Computed values

With HSE, we obtain for Ac2SnO (P3121) a calculated band-gap energy of 0.41 eV.
With r²SCAN, we obtain for NaTeOF5 (P1) a calculated band-gap energy of 3.58 eV.
Calculations on HgBeTe2 (Pna21) with G0W0 with spin-orbit coupling yield a calculated band-gap energy of 1.87 eV.
Calculations on PuV2O7 (Pa-3) with HSE yield a calculated band-gap energy of 3.01 eV.
Calculations on CsCuThTe3 (Cmcm) with HSE yield a calculated band-gap energy of 1.80 eV.
With r²SCAN, we obtain for ZrSnGe (Cmcm) a calculated band-gap energy of 0.00 eV.
With DD-r2SCANH with spin-orbit coupling, we obtain for CuMg2InSe4 (Cm) a calculated band-gap energy of 1.10 eV.
In the lab, Cu2GeS3 (Cc) shows a band gap of 1.59 eV (exciton photoluminescence). Calculations on monoclinic Cu2GeS3 (Cc) with an optimally tuned hybrid with spin-orbit coupling yield a calculated band-gap energy of 1.16 eV.
With r2SCAN+rVV10, we obtain for CsSc3O5 (C2/m) a calculated band-gap energy of 4.59 eV.
Calculations on Ba4ZrSe6 (R-3c) with HSE yield a calculated band-gap energy of 2.32 eV.
Calculations on γ-Fe2SiO4 (Fd-3m) with r2SCAN+U yield a calculated band-gap energy of 2.54 eV.
Experimentally, WB2 (P63/mmc) has a band gap of 0 eV (metallic, no gap). Calculations on WB2 (P-6m2) with r²SCAN yield a calculated band-gap energy of 0.00 eV.